crystal, symmetry, case, method, remark, result, lab value
karrooite (MgTi2O5), -, "(001) surface plane, slab thickness = 15.0 Å", PBEsol, -, specific surface energy 1.29 J m-2, -
GeSi2, "Cm, no. 8", "neutral Si-site vacancy (V_Si) (site 8 of 8), Ge-rich limit, 36-atom supercell", PBEsol, doubtful, energy of formation 2.73 eV, -
Sc9Al2InN12, C2/m, -, PBEsol, doubtful, CBM effective mass 0.33 m_0, -
CdTaVO6, "Cm, no. 8", -, SevenNet-0 (machine-learned potential), -, Debye temperature from elastic constants 355.8 K, -
rock-salt TiN, Fm-3m, "(110) surface, 13.5 Å film", PBE, -, specific surface energy 2.62 J m-2, -
Si-I, -, "substitutional P (P_Si), 1 out of 54", PET-MAD-S 1.6 (machine-learned potential), -, substitution energy -0.10 eV, -
(100)-oriented InBAlAs3 surface, "Imm2, no. 44", slab thickness = 5.7 Å, PBEsol, -, calculated energy gap 0.00 eV, -
alpha-MnAs, P63/mmc, -, PBE, -, "near-Fermi-level density of states (DOS, window half-width ≈ 0.4 eV) 0.717 states/eV per atom; electron spin polarization in an energy window around EF -19.46 %; highest spin moment of any atom 2.881 Bohr magnetons", "ordered moment 2.7 μB (NiAs type, powder, for Mn, 293 K, magnetic form factor extrapolated to zero scattering vector, neutron diffraction)"
TiSnS3Se, "P3m1, no. 156", "neutral S-site vacancy (V_S) (site 2 of 3), 24 atoms per supercell, pure elements as reference", LDA, doubtful, energy of formation 2.89 eV, -
hcp Y, P63/mmc, -, PBEsol, -, cell length a 3.598 angstrom; cell length c 5.567 angstrom, "a = 3.648, c = 5.732 Å (literature value to which the La-Y film series was scaled)"
ZnSiO3, "R3c, no. 161", -, r2SCAN, -, harmonic mean of the directional hole effective masses 1.984 m_0, -
CaHfO2Te, I4mm, -, PBEsol, doubtful: it includes the strain energy of another functional's geometry, E_form -2.61 eV per atom, -
MgZnO2, "P3m1, no. 156", "Y at the Mg position (Y_Mg) (site 1 of 3), 1 out of 9", LDA, -, calculated largest Eg near the Fermi energy 1.209 eV; calculated occupied-unoccupied gap 0.000 eV, "MgZnO2 (alloy, P63mc): band gap 4.5 eV (film)"
HgSiCSe, R3m, -, PBE+D3(BJ), -, average volume per atom 20.0 Å³ per atom, -
omega-phase Ti, -, "neutral O in an interstitial position (O_i), 36-atom supercell", PBEsol, -, "near-Fermi-level density of states (DOS, window half-width ≈ 0.4 eV) 1.058 states/eV per atom", -
2H-SiC, "P63mc, no. 186", -, PBE, -, average volume per atom 10.5 Å³ per atom, volume 10.34 Å³/atom (diffraction)